First-principles data

- In2ScN3 [P-3m1, trigonal], -2.25% biaxial strain in the (0001) plane: DFT (PBEsol) average volume per atom 11.6 Å³/atom
- rock-salt CaO [Fm-3m]: r2SCAN meta-GGA average volume per atom 13.8 Å³/atom; vs measured: volume 13.95 Å³/atom (298 K, diffraction)
- Rh2TaHf [P-1, triclinic]: MS0 average volume per atom 16.5 Å³/atom
- MgGeAs2 [I-42d]: r2SCAN meta-GGA average volume per atom 24.6 Å³/atom
- AlIn4Ir4B [C2/m, monoclinic]: r2SCAN+D3(BJ) average volume per atom 16.6 Å³/atom
- Ti3HfSi2C6 [P3m1, trigonal], -1.5% biaxial strain in the (0001) plane: PET-OMat-S (machine-learned potential) average volume per atom 12.6 Å³/atom
- CoIrMoW [Pmmm, orthorhombic]: optPBE-vdW average volume per atom 14.3 Å³/atom
- Bi2AgRuO6 [R3, rhombohedral]: SevenNet-l3i5 (machine-learned potential) average volume per atom 14.8 Å³/atom